First-principles data

* Li2Zn(CO3)2 in R-3, no. 148: r2SCAN+rVV10 mean atomic volume 8.9 Å3/atom
* ZrNb2C2 in R-3m, no. 166: DFT (PBEsol) mean atomic volume 13.4 Å3/atom
* tetragonal SiS2 in I-42d: DFT (r2SCAN) mean atomic volume 22.4 Å3/atom [experiment: volume = 21.34 Å³/atom (diffraction)]
* FeCo3Ga4 in Im-3m, no. 229: DFT (r2SCAN) mean atomic volume 11.9 Å3/atom
* lead fluorosilicate in R-3, no. 148: DFT (r2SCAN) mean atomic volume 13.6 Å3/atom
* RbSrI3 in Cmcm, no. 63: r2SCAN+rVV10 mean atomic volume 44.3 Å3/atom
* Nb3Ir in Pm-3n: DFT (r2SCAN) mean atomic volume 17.1 Å3/atom [experiment: volume = 16.89 Å³/atom (diffraction)]
* BaLa2Sc2O7 in P42/mnm, no. 136: hybrid DFT (HSE06) mean atomic volume 14.5 Å3/atom
* CaMg2Ni9 in R-3m: DFT (r2SCAN) mean atomic volume 13.1 Å3/atom
* CuAsS in Pbcn: DFT (r2SCAN) mean atomic volume 19.2 Å3/atom [experiment: CuAsS (Pnma): volume = 19.35 Å³/atom (298 K, diffraction)]
* WCo3 in P-6m2: DFT (r2SCAN) mean atomic volume 12.3 Å3/atom [experiment: WCo3 (P63/mmc): volume = 11.69 Å³/atom (diffraction)]
* Ti6CN3 in P21/m: DFT (r2SCAN) mean atomic volume 11.1 Å3/atom
* BaGaGe in P63/mmc, no. 194: DFT (r2SCAN) mean atomic volume 27.9 Å3/atom
* Ca3Ni7B2 in R-3m, no. 166: DFT (r2SCAN) mean atomic volume 13.2 Å3/atom [experiment: volume = 13.71 Å³/atom (diffraction)]
* Li8Mn3Cr(PO4)6 in P1: r2SCAN+U mean atomic volume 11.2 Å3/atom
* HgPdTeO6 in P-31c, no. 163: r2SCAN+rVV10 mean atomic volume 12.7 Å3/atom